Experimentally, Sn (alpha (diamond cubic), Fd-3m) has a highest zone-centre phonon of 196.7 cm⁻¹ (film, 300 K, Raman mapping). gray tin (tin) ((001) biaxial strain, ε_∥ = +1.5%, ε_⊥ = 0) was studied in GFN1-xTB (tight binding) (remark: without LO-TO splitting), where its top zone-centre optical mode equals 208 cm⁻¹.
Within PBEsol, ordered Cd0.5Zn0.5Se (P6_3mc) (remark: without LO-TO splitting) is found to have a top zone-centre optical mode of 232 cm⁻¹.
Within MACE-MPA-0 (machine-learned potential), Pb3SnHf2O9 (P4/mmm) (remark: without LO-TO splitting) is found to have a top zone-centre optical mode of 731 cm⁻¹.
As measured, unstrained TiO2 (anatase, I41/amd) has a highest zone-centre phonon of 639 cm⁻¹ (powder, Raman). anatase titanium dioxide (I4_1/amd) (uniaxial strain ε = -2% along [110]) was studied in GFN1-xTB (tight binding) (remark: without LO-TO splitting), where its top zone-centre optical mode equals 569 cm⁻¹.
Within PET-OMat-S (machine-learned potential), PbGe3 (Cmcm) (remark: without LO-TO splitting) is found to have a top zone-centre optical mode of 240 cm⁻¹.
Within PBEsol, CsCl-type MgPd (+3% axial strain along [001] at fixed cross-section) (remark: without LO-TO splitting) is found to have a top zone-centre optical mode of 237 cm⁻¹.
Within SevenNet-l3i5 (machine-learned potential), InAuSe (P4/mmm) (remark: without LO-TO splitting) is found to have a top zone-centre optical mode of 119 cm⁻¹.
Fe2PdPt3Ni2 (Pmmm) was studied in EAM (force field) (remark: without LO-TO splitting), where its top zone-centre optical mode equals 248 cm⁻¹.
Experimentally, unstrained Cs2AgSbCl6 (Fm-3m) has a highest zone-centre phonon of 288 cm⁻¹ (powder, Raman). Within PBEsol, cesium silver antimony chloride double perovskite ((110) biaxial strain, ε_∥ = +2%, ε_⊥ = 0) (remark: without LO-TO splitting) is found to have a top zone-centre optical mode of 252 cm⁻¹.
Measurements on Sr2MgWO6 (I4/m) find a highest zone-centre phonon of 857 cm⁻¹ (powder, Raman). tetragonal strontium magnesium tungstate was studied in PBE (remark: without LO-TO splitting), where its top zone-centre optical mode equals 812 cm⁻¹.
SnSi5 (P3m1) (under biaxial strain of +2.4% in the (0001) plane) was studied in GFN1-xTB (tight binding) (remark: without LO-TO splitting), where its top zone-centre optical mode equals 457 cm⁻¹.
Within MACE-MPA-0 (machine-learned potential), Au2NiSn (F-43m) (remark: without LO-TO splitting) is found to have a top zone-centre optical mode of 129 cm⁻¹.
ordered Sn0.25Ge0.75 (Cmcm) was studied in LDA (remark: without LO-TO splitting), where its top zone-centre optical mode equals 267 cm⁻¹.
Within PET-MAD-S 1.6 (machine-learned potential), CuSbF4 (Cmmm) (remark: without LO-TO splitting) is found to have a top zone-centre optical mode of 413 cm⁻¹.
Within PBEsol, Na3Y3Se5S (Cm) (at 2 gigapascals) (remark: without LO-TO splitting) is found to have a top zone-centre optical mode of 249 cm⁻¹.
Experimentally, SnO2 (rutile (cassiterite), P42/mnm) has a highest zone-centre phonon of 773 cm⁻¹ (Raman). anatase-type tin dioxide (I4_1/amd) was studied in PBEsol (remark: without LO-TO splitting), where its top zone-centre optical mode equals 724 cm⁻¹.
In3AsSb2 (I-4m2) was studied in PBE (remark: without LO-TO splitting), where its top zone-centre optical mode equals 189 cm⁻¹.
Within PBEsol, Ba2GaTaO6 (P4/mmm) ((100) biaxial strain, ε_∥ = +2.4%, ε_⊥ = 0) (remark: without LO-TO splitting) is found to have a top zone-centre optical mode of 662 cm⁻¹.
IrCuAl2 (P4/mmm) was studied in SevenNet-0 (machine-learned potential) (remark: without LO-TO splitting), where its top zone-centre optical mode equals 255 cm⁻¹.
As measured, unstrained Si (Fd-3m) has a highest zone-centre phonon of 520.9 cm⁻¹ (Raman). Within PBEsol, β-tin silicon (under biaxial strain of -1% in the (001) plane) (remark: without LO-TO splitting) is found to have a top zone-centre optical mode of 361 cm⁻¹.
Within PET-OMat-S (machine-learned potential), Sn2Si4C5Ge (P3m1) (remark: without LO-TO splitting) is found to have a top zone-centre optical mode of 828 cm⁻¹.
Within PET-OMat-S (machine-learned potential), fluorite-type titanium hydride (at 6 gigapascals) (remark: without LO-TO splitting) is found to have a top zone-centre optical mode of 1338 cm⁻¹.
Within MACE-MPA-0 (machine-learned potential), Fe4CoO5 (I4/mmm) (remark: without LO-TO splitting) is found to have a top zone-centre optical mode of 409 cm⁻¹.
In the lab, CuInSe2 (I-42d) at ambient pressure shows a highest zone-centre phonon of 212 cm⁻¹ (unpolarised far-infrared reflectivity). Within vdW-DF2, CuAu-ordered copper indium diselenide (at 2 gigapascals) (remark: without LO-TO splitting) is found to have a top zone-centre optical mode of 189 cm⁻¹.
Within MACE-MPA-0+D3(BJ) (machine-learned potential), InAlO3 (R32) (remark: without LO-TO splitting) is found to have a top zone-centre optical mode of 672 cm⁻¹.
Within PBEsol, NaScO2 (I4_1/amd) (remark: without LO-TO splitting) is found to have a top zone-centre optical mode of 481 cm⁻¹.
Within PBEsol, CdMg3F8 (C2/m) (remark: without LO-TO splitting) is found to have a top zone-centre optical mode of 500 cm⁻¹.
Ga2NSb (P3m1) was studied in PBE (remark: without LO-TO splitting), where its top zone-centre optical mode equals 500 cm⁻¹.
GaAlPBi (Pmm2) was studied in PET-OMat-S (machine-learned potential) (remark: without LO-TO splitting), where its top zone-centre optical mode equals 369 cm⁻¹.
Within PBE+D3(BJ), TaSSe (P3m1) (constrained to the HfSSe lattice) (remark: without LO-TO splitting) is found to have a top zone-centre optical mode of 309 cm⁻¹.
Within MACE-MPA-0 (machine-learned potential), Hf3NbO8 (Cmmm) (remark: without LO-TO splitting) is found to have a top zone-centre optical mode of 656 cm⁻¹.
Within AM05, ordered Ta0.5Nb0.5C (P4/mmm) (remark: without LO-TO splitting) is found to have a top zone-centre optical mode of 619 cm⁻¹.